When CrFeGe [F-43m] is calculated with r2SCAN, the calculated band gap is 0.00 eV. When tetragonal HoMnPS [P4/nmm] is calculated with r2SCAN+rVV10 (remark: 4f levels left out), the calculated band gap is 0.00 eV. We ran HSE06+D3 on trigonal Bi₂Cu₂Se₅ [P3̄m1] and found that its calculated band gap is 0.00 eV. We ran HSE06 on monoclinic Al(AsF₆)F₂ [C2/m] and found that its calculated band gap is 7.46 eV. We ran r2SCAN on orthorhombic Re₃OsN [Pmma] and found that its calculated band gap is 0.00 eV. In the lab, Ag2ZnSiS4 (Pc) shows an optical gap of 3.28 eV. We ran HSE06 with spin-orbit coupling on wurtz-stannite Ag₂ZnSiS₄ and found that its calculated band gap is 2.54 eV. When rhombohedral Bi₂GeSe₄ [R3̄m] is calculated with r2SCAN+D4, the calculated band gap is 0.73 eV. In the lab, TiSnO3 (R-3) shows a band gap of 1.82 eV (powder, diffuse reflectance). We ran DD-r2SCANH with spin-orbit coupling on ilmenite TiSnO₃ and found that its calculated band gap is 2.67 eV. When trigonal ordered Sc₀.₅In₀.₅N [P3̄m1] (no spin) is calculated with r2SCAN, the calculated band gap is 0.38 eV. We ran HSE06 on rhombohedral sodium azide and found that its calculated band gap is 5.35 eV. When tetragonal Tl₂CdSnTe₄ [I4̄2m] is calculated with HSE06 with spin-orbit coupling, the calculated band gap is 0.70 eV. We ran r2SCAN+rVV10 on triclinic TeSO [P1̄] and found that its calculated band gap is 0.36 eV. When Mn2TcO6 [P-31m] is calculated with HSE06, the calculated band gap is 2.21 eV. When TiTa2VCr5 [P-3m1] is calculated with r2SCAN, the calculated band gap is 0.00 eV. We ran r2SCAN on tetragonal LaPd₆Si₃ [P42₁2] and found that its calculated band gap is 0.00 eV. When CoNb8N9 [P-6m2] is calculated with PBEsol, the calculated band gap is 0.00 eV. When orthorhombic Ba₂Sc₂Se₅ [Cmc2₁] is calculated with r2SCAN, the calculated band gap is 1.63 eV. When Sc4Ir2Zn3Sn4 [P-43m] is calculated with r2SCAN+rVV10, the calculated band gap is 0.00 eV. When hexagonal YIn₄N₅ [P6₃mc] is calculated with r2SCAN, the calculated band gap is 0.35 eV. When monoclinic Na₂BaMgI₆ [Pc] is calculated with HSE06, the calculated band gap is 4.37 eV. When hexagonal CsVF₃ [P6₃/mmc] is calculated with HSE06, the calculated band gap is 3.95 eV. We ran r2SCAN on Zr6RuO [P-1] and found that its calculated band gap is 0.00 eV. When monoclinic FeInHf₂O₆ [Pc] is calculated with r2SCAN+U, the calculated band gap is 1.41 eV. Measurements on Bi2O3 (P21/c) find a band gap of 2.8 eV (approximate). We ran HSE06 on monoclinic bismuth trioxide [Cm] and found that its calculated band gap is 2.54 eV. We ran r2SCAN+rVV10 on Fe3Ni3Sb4 [P-1] and found that its calculated band gap is 0.00 eV. When monoclinic La₄Y₂O₉ [C2/m] is calculated with HSE06, the calculated band gap is 4.98 eV. When orthorhombic V₃Fe₅Zn₂ [Cmmm] is calculated with r2SCAN, the calculated band gap is 0.00 eV. We ran GW (G0W0@r2SCAN) on monoclinic CaS₃O₉ [C2] and found that its calculated band gap is 6.65 eV. When Na2Mn2GeO5 [Pnma] is calculated with r2SCAN, the calculated band gap is 0.57 eV. When BaLaCu2O4 [Pmma] is calculated with HSE06, the calculated band gap is 3.03 eV. We ran r2SCAN on trigonal Al₂SnSi₂ [P3] and found that its calculated band gap is 0.00 eV. We ran HSE06+D3 on monoclinic Tl₄In₂Se₅ [P2₁/c] and found that its calculated band gap is 0.81 eV.